Ti<sub>6</sub>SnSb<sub>2</sub> in #189 by r2SCAN meta-GGA → volume 19 Å³/atom
Cd<sub>6</sub>Te<sub>5</sub>Se in #8 by Stillinger-Weber (force field) → volume 33 Å³/atom
Y<sub>4</sub>AsP<sub>2</sub>Sb in #65 by PET-MAD-S 1.6 (machine-learned potential) → volume 25 Å³/atom
TiCoNiZn in #216 by r2SCAN+rVV10 → volume 12 Å³/atom
Ge<sub>3</sub>Te<sub>4</sub> in #12 by DFT (PBEsol) → volume 27 Å³/atom
InVO<sub>4</sub> (indium orthovanadate) in #63 by LDA+U → volume 13 Å³/atom; vs measured: volume 13.53 Å³/atom (diffraction)
CaScSb in #139 by MACE-MPA-0 (machine-learned potential) → volume 27 Å³/atom
PdTl<sub>2</sub>Cl<sub>6</sub> in #225 by HSE06 hybrid DFT → volume 28 Å³/atom